We ran r2SCAN on WC-type NbN [P-6m2] and found that its V/N is 10.9 Å³ per atom. In the lab, it shows a volume of 10.44 Å³/atom (diffraction). When beta-Si3N4 [P6_3/m] (P63 before optimization) is calculated with r2SCAN, the orientationally averaged electronic relative permittivity εr,∞ is 4.038. Measurements on it find an electronic permittivity of 4. When hexagonal close-packed La is calculated with PBEsol (remark: doubtful), the electronic DOS in a window of about ±0.2 eV centered on the Fermi energy is 1.756 states/eV per atom and the Fermi-surface average of vF is 3.350 10⁵ m/s. When Br3 Cd1 Rb1 [Pm-3m] is calculated with PBEsol, the Poisson's ratio (Voigt–Reuss–Hill average) is 0.314, the aggregate compressional wave velocity VP is 3.220 km/s, the polycrystalline shear wave velocity is 1.676 km/s and the ΘD (elastic) is 175.2 K. We ran PBE on HfVP2 [Imm2] and found that its magnetization M is 0.14 μ_B/atom. We ran LDA on Cl5 Li2 P1 [I4/m] and found that its formation energy from the elements is -1.22 eV/atom. When SnGe3Te4 [C2/m] (-2.4% uniaxial strain along [100]) is calculated with LDA (VWN) (remark: doubtful: the gap is so narrow that the bands may be crossed or inverted), the calculated minimum direct band gap is 0.271 eV. We ran MACE-MPA-0 (machine-learned potential) on FeCoNi2 [F-43m] and found that its formation energy from the elements is 0.05 eV/atom. When HfMn4Al8 [I4/mmm] is calculated with BLYP, the V/N is 14.7 Å³ per atom. When Nb1 Ru1 Sb1 [F-43m] (using the NbCoSb cell parameters) is calculated with LDA (VWN), the calculated minimum direct band gap is 1.344 eV. When As1 Ga1 In1 P1 [P3m1] is calculated with PET-OMAD-S (machine-learned potential) (remark: without LO-TO splitting), the maximum zone-center phonon frequency (no LO-TO splitting) is 311 cm-1. We ran PBE on C2 Nb1 Si1 [P3m1] and found that its electronic DOS in a window of about ±0.4 eV centered on the Fermi energy is 0.413 states/eV per atom.